ZnSe (P6_3mc) by DFT-PBEsol -> average volume per atom 22.4 Å3/atom; vs measured: ZnSe (F-43m): volume = 22.76 Å³/atom (diffraction)
MgMoN2 (P6_3/mmc), biaxially strained by -1.5% in the (10-10) plane by optB88-vdW -> average volume per atom 9.5 Å3/atom; vs measured: unstrained MgMoN2 (P63/mmc): volume = 9.68 Å³/atom (298 K, diffraction)
BeZn2S3 (P3m1) by r2SCAN0 -> average volume per atom 17.8 Å3/atom
KLiS (P4/nmm) by DFT-HSE06 -> average volume per atom 21.6 Å3/atom
ScSbNi2O6 (R3), -1% biaxial strain in the (11-20) plane by DFT-HSE06 (remark: not the ground state) -> average volume per atom 10.7 Å3/atom
wolframite InNbO4 by DFT-PBEsol -> average volume per atom 12.1 Å3/atom; vs measured: volume = 11.96 Å³/atom (diffraction)
ZrRuCl6 (P31m) by rVV10 -> average volume per atom 24.7 Å3/atom
In3Al2Sb3As2 (R3m), pressurized to 1.5 GPa by PET-OMat-S (machine-learned potential) -> average volume per atom 30.2 Å3/atom
GeBiSe3 (R-3) by MACE-MPA-0+D3(BJ) (machine-learned potential) -> average volume per atom 27.5 Å3/atom
AgCuIn2S2Te2 (C2) by optPBE-vdW -> average volume per atom 28.4 Å3/atom
PbCdSnS3 (P3m1) by PET-OMAD-S (machine-learned potential) -> average volume per atom 22.9 Å3/atom
LiAgAl2S4 (I-4) by vdW-DF-cx -> average volume per atom 20.6 Å3/atom